Computed values

Crystal, Space group, System, Theory, Remark, Result, experiment
In6Ga2PAs7, Pm, "Te-for-As substitution (Te_As) (site 2 of 7), 1-in-14 replacement", r²SCAN, -, cell length a 5.994 Å; lattice parameter b 4.242 Å; c-axis length 17.19 Å; average distance from the dopant site to its 4 nearest neighbors 2.888 Å; relative change in volume per atom 2.570 %, -
ordered PbS0.5Se0.5(11-20) surface, R-3m, film thickness 4.3 Å, HSE03, -, computed E_g 2.13 eV, "bulk PbS0.5Se0.5 (alloy, Fm-3m): band gap = 0.33 eV (300 K)"
Hf5Zr, P-6m2, -, PET-OMAD-S (machine-learned potential), -, bulk modulus B 101 GPa, -
cubic In2Ge2O7, -, "neutral antisite In on the Ge sublattice (In_Ge), simulation box of 44 atoms", GGA-PBEsol, "doubtful: the moment doesn't fit the electron count, so bands are partly filled on this k-mesh", total magnetic moment per cell 0.661 μB; maximum local spin moment 0.057 μB, -
Cs5Sr2Sb3(100) surface, I4/mmm, film thickness 11.7 Å, r²SCAN, doubtful: it includes the strain energy of another functional's geometry, specific surface energy 0.28 J/m2, -
ScCu3In2O6, C2/m, -, GGA-PBEsol, -, volume 13.3 A^3/atom, -
Zr3SnO8, R-3, -, GGA-PBEsol, -, G_H 94.37 GPa; Young's modulus (Voigt–Reuss–Hill average) 249.5 GPa; Poisson's ratio (Voigt–Reuss–Hill average) 0.322; polycrystalline P-wave velocity 7.575 km/s; S-wave velocity of the polycrystalline material 3.880 km/s; θ_D^el 573.5 K, -
ordered Hf0.5Ti0.5Ga2, I-4m2, "In-for-Ga substitution (In_Ga) (next to 6 Ga, 2 Hf and 4 Ti), 1-in-16 replacement", GGA-PBEsol, -, average DOS within approximately ±0.4 eV of the Fermi level 0.369 states/eV per atom, -